DFT results

We ran rev-vdW-DF2 on V6IrAl (Pm-3) and found that its electronic DOS in a window of about ±0.4 eV centered on the Fermi energy is 0.975 states/eV per atom. When Pd(Ag) (site 1 of 3) in ordered SrAg2Sn0.5Ge1.5 (C222) (1 in 12) is calculated with PET-OMat-S (machine-learned potential), the substitution energy E_sub is -0.80 eV. When CuCd2GaS4 (Cm) is calculated with HSE06, the calculated max. energy gap near EF is 1.171 eV and the calculated E_LUMO − E_HOMO is 1.171 eV. When PdGeTe (P213) is calculated with r2SCAN, the electronic DOS in a window of about ±0.4 eV centered on the Fermi energy is 0.298 states/eV per atom. We ran MACE-MPA-0+D3(BJ) (machine-learned potential) on a neutral Fe interstitial in Rb2MgFeH6 (P-3m1) (60-atom cell, from the pure elements) and found that its defect formation energy is 2.66 eV. Experiment gives CuGeO3 (Pmma) a volume of 11.98 Å³/atom (diffraction). We ran rVV10 on orthorhombic CuGeO3 (Pmma) (remark: not the ground state) and found that its V/N is 12.3 Å3/atom. When CaCu2SiSe4 (I222) is calculated with r2SCAN, the V/N is 22.1 Å3/atom. We ran rMS-RPBEl on the (001) surface of Hf2CN (I41/amd) (9.1 Å film) (remark: doubtful) and found that its work function φ is 2.61 eV. We ran rVV10 on Vac(Bi)^× (6-fold site) in ikunolite (Bi4S3) (R-3m) (28-atom cell) and found that its electronic DOS in a window of about ±0.4 eV centered on the Fermi energy is 0.330 states/eV per atom. When Ta2Ti2Mo5 (Fmm2) is calculated with EAM (force field), the V/N is 16.4 Å3/atom. We ran r2SCAN on Ti(V) (15-fold site) in Mn5Si3-type V5Si3 (1 in 20) (remark: doubtful: the cells may be in different spin or electronic states, so their differences needn't come from the stated change) and found that its substitution energy E_sub is -0.55 eV. We ran PET-OMat-S (machine-learned potential) on the (100) surface of CaSnO3 (Pnma) (5.7 Å film) and found that its surface energy per unit area is 1.02 J/m².